DFT results

BaZn [No. 166] was studied in optB86b-vdW, where its V/N equals 38 Å^3/atom.

Within r2SCAN+rVV10, Ga2SnO4Cl2 [No. 12] is found to have a V/N of 17 Å^3/atom.

Measurements on GeI2 (P-6m2) find a volume of 32.94 Å³/atom (diffraction). Within r2SCAN+rVV10, GeI2 [R-3m] is found to have a V/N of 36 Å^3/atom.

CaAl2ThO6 [R32] was studied in DFT-r2SCAN, where its V/N equals 10 Å^3/atom.

marcasite-type iron diphosphide was studied in DFT-r2SCAN, where its V/N equals 13 Å^3/atom.

PtBeSi [No. 62] was studied in DFT-r2SCAN, where its V/N equals 13 Å^3/atom.

SmPd2Pb [Fm-3m] was studied in DFT-r2SCAN, where its V/N equals 21 Å^3/atom.

Within DFT-r2SCAN, CuScSe2 [No. 156] is found to have a V/N of 21 Å^3/atom.

CaGdPd6 [No. 51] was studied in DFT-r2SCAN, where its V/N equals 17 Å^3/atom.

Within r2SCAN+rVV10, niobium oxide diiodide [No. 5] is found to have a V/N of 27 Å^3/atom.

Experimentally, BeSO4 (I-4) has a volume of 11.59 Å³/atom (diffraction). Within r2SCAN+rVV10, α-beryllium sulphate is found to have a V/N of 11 Å^3/atom.

CaY2Cu3Si3 [No. 187] was studied in DFT-r2SCAN, where its V/N equals 19 Å^3/atom.

Cu7Sn2S8 [No. 38] was studied in DFT-r2SCAN, where its V/N equals 19 Å^3/atom.

Within DFT-r2SCAN, Sb(PO4)F2 [P4/n] is found to have a V/N of 16 Å^3/atom.

Experimentally, V3Pt (Pm-3m) has a volume of 15.04 Å³/atom (diffraction). V3Pt [No. 221] was studied in DFT-PBE, where its V/N equals 14 Å^3/atom.

Measurements on CaCrO4 (I41/amd) find a volume of 13.89 Å³/atom (diffraction). Within DFT-r2SCAN, CaCrO4 [I41/amd] is found to have a V/N of 14 Å^3/atom.

Lu5Pt2Ga [No. 140] was studied in DFT-r2SCAN, where its V/N equals 23 Å^3/atom.

In the lab, Ti5Te4 (I4/m) shows a volume of 21.65 Å³/atom (diffraction). Ti5Te4 [I4/m] was studied in DFT-r2SCAN, where its V/N equals 22 Å^3/atom.

Experiment gives Th (Fm-3m) a volume of 32.86 Å³/atom (diffraction). thorium [No. 223] was studied in DFT-PBE, where its V/N equals 33 Å^3/atom.

Within DFT-r2SCAN, SmLu2Pd2 [No. 148] is found to have a V/N of 24 Å^3/atom.

When SrCN2 (R-3m) is measured, the volume is 17.12 Å³/atom (293 K, diffraction). strontium cyanamide [No. 140] was studied in DFT-r2SCAN, where its V/N equals 14 Å^3/atom.

In experiments on CaAl2O4 (P21/c), the volume is 12.76 Å³/atom (diffraction). Within DFT-r2SCAN, monocalcium aluminate [No. 63] is found to have a V/N of 9 Å^3/atom.

BaCaPt2 [Pmmn] was studied in DFT-r2SCAN, where its V/N equals 26 Å^3/atom.

La2Rh3Ga [R-3m] was studied in DFT-r2SCAN, where its V/N equals 19 Å^3/atom.

Within DFT-r2SCAN, Sc4C2PI [No. 166] is found to have a V/N of 17 Å^3/atom.

monoclinic AlNbO4 [C2/m] was studied in DFT-r2SCAN, where its V/N equals 12 Å^3/atom.

LaThPbSb [No. 35] was studied in DFT-PBEsol, where its V/N equals 33 Å^3/atom.

BaSc2Sb [No. 63] was studied in r2SCAN+rVV10, where its V/N equals 31 Å^3/atom.

In the lab, Ba3Te2O9 (P63/mmc) shows a volume of 15.19 Å³/atom (diffraction). Within DFT-r2SCAN, Ba3Te2O9 [No. 194] is found to have a V/N of 15 Å^3/atom.

NaLaTiO4 [P4/nmm] was studied in r2SCAN+rVV10, where its V/N equals 13 Å^3/atom.

As measured, LaSb (Fm-3m) has a volume of 34.35 Å³/atom (diffraction). Within r2SCAN+rVV10, rock-salt LaSb [Fm-3m] is found to have a V/N of 35 Å^3/atom.

Within r2SCAN+rVV10, Th2CoSi3 [No. 44] is found to have a V/N of 20 Å^3/atom.